Simulation summary

At the DFT-PBE level, rock-salt NaI shows a harmonic average of the effective mass of holes over crystal directions of 0.814 mₑ, a G_VRH of 8.33 GPa, a VRH Young's modulus of 21.11 GPa, a C11 of 29.58 GPa and a C12 of 7.92 GPa. Experimentally, it has a shear modulus of 8.4 GPa, a Young's modulus of 22 GPa, a C11 of 30.1 GPa (at 300 K, on a single crystal) and a C12 of 9.12 GPa (single crystal, 300 K). According to DFT (LDA), InCu2Ni [No. 216] (same cell size and shape as NiCu2Al) has a magnetic moment per atom of 0.0 μ_B/atom. At the DFT (LDA) level, wurtzite BP (uniaxial strain ∥ [0001]: +1%) shows a calculated bandgap of 0.9 eV. Measurements on unstrained BP (zinc blende, F-43m) find a band gap of 2.0 eV. According to DFT (LDA), MoP [P-6m2] has a ρ_0λ within the basal plane of 12.38 10⁻¹⁶ Ω m² and a ρλ along the c-axis of 8.931 10⁻¹⁶ Ω m². According to PET-MAD-S 1.6 (machine-learned potential), Ba2N [No. 166] ([11-20], [0001] shear strain component = +2.25%) has a total energy per atom referenced to zero strain of 0.182 meV/atom and a shear stress of 0.070 GPa. At the EAM (force field) level, CoCuAg2 [Fm-3m] shows a frequency of the lowest Γ-point optical mode (negative values denote imaginary frequencies) of 145.0 cm^-1. According to MACE-MPA-0 (machine-learned potential), zinc-blende ZnS (under biaxial strain of +2% in the (001) plane) has a V/N of 20 Å^3/atom. Experimentally, unstrained ZnS (F-43m) has a volume of 19.84 Å³/atom (diffraction). According to DFT-r2SCAN, hexagonal TaB2 has a heat of formation of -0.7 eV per atom. In the lab, it shows a formation enthalpy of -209.3 kJ/mol (hexagonal). At the WC level, PbCdSe2 [No. 115] shows a harmonic average of the effective mass of holes over crystal directions of 0.633 mₑ. According to PET-OMAD-S (machine-learned potential), CuAl3 [Pm-3m] has a frequency of the lowest Γ-point optical mode (negative values denote imaginary frequencies) of 100.4 cm^-1. At the DFT-r2SCAN level, B2 YMg [No. 221] (uniaxial strain ∥ [110]: +2.4%) (remark: without LO-TO splitting) shows an ω_max(Γ) of 232 cm^-1. At the DFT-PBEsol level, Au7Nb [No. 229] (remark: doubtful) shows a density of states N(E) averaged over approximately E_F ± 0.4 eV of 0.989 states/eV per atom. At the PET-OMat-S (machine-learned potential) level, O3-RhNaO2 (under biaxial strain of -1.5% in the (0001) plane) shows a V/N of 11 Å^3/atom. When unstrained RhNaO2 (R-3m) is measured, the volume is 10.75 Å³/atom (diffraction). According to optB88-vdW, Be [P63/mmc] (+2.4% uniaxial strain along [0001]) has a density of states N(E) averaged over approximately E_F ± 0.2 eV of 0.056 states/eV per atom, a direction-averaged Drude plasma frequency of 5.244 eV, a basal-plane Drude plasma energy ħω_p of 5.591 eV, a bare c-axis plasma frequency ω_p,c of 4.470 eV, a direction-averaged ρλ of 22.29 10⁻¹⁶ Ω m² and a ρ_0λ within the basal plane of 20.17 10⁻¹⁶ Ω m². According to PET-OMAD-S (machine-learned potential), Ba-I has a V/N of 58 Å^3/atom. As measured, it has a volume of 63.44 Å³/atom (300 K, diffraction). According to WC, CdAg [No. 221] (under 1.5 GPa) has a density of states N(E) averaged over approximately E_F ± 0.2 eV of 0.247 states/eV per atom and an average v_F of 14.65 10⁵ m/s. At the DFT (LDA) level, PdIrSi2 [No. 123] shows a calculated bandgap of 0.0 eV. At the PET-OMat-S (machine-learned potential) level, alpha-AlLiO2 shows a κ_l,avg (300 K) of 18.11 W m-1 K-1 and a Tr(κ_L)/3 at 300 K with zero isotopic mass variance of 18.53 W m-1 K-1. In experiments on AlLiO2 (P41212), the thermal conductivity is 13.5 W/(m K) (300 K, experimental value quoted from Ortiz et al.). At the DFT-r2SCAN level, hexagonal La2O2S (under biaxial strain of +1.6% in the (0001) plane) shows a calculated bandgap of 3.4 eV. According to DFT-r2SCAN, RuCuNi [No. 156] has an incompressibility of 227 GPa. At the DFT-PBEsol level, zinc-blende BeS shows an electron effective mass m* of 0.36 mₑ. According to PET-OMAD-S (machine-learned potential), PtRb2C2 [No. 164] (remark: without LO-TO splitting) has an ω_max(Γ) of 1784 cm^-1. Measurements on PtRb2C2 (P-3m1) find a highest zone-centre phonon of 1833 cm⁻¹ (powder, Raman). According to PET-MAD-S 1.6 (machine-learned potential), Al3Sb2As [No. 119] has a frequency of the lowest Γ-point optical mode (negative values denote imaginary frequencies) of 65.64 cm^-1, a κ_l,avg (300 K) of 34.25 W m-1 K-1, a lattice thermal conductivity κ_⊥ (normal to c) at 300 K of 37.23 W m-1 K-1 and a Tr(κ_L)/3 at 300 K with zero isotopic mass variance of 35.02 W m-1 K-1. According to DFT-PBEsol, orthorhombic BaI2 [Pnma] has an electron effective mass m* of 0.56 mₑ.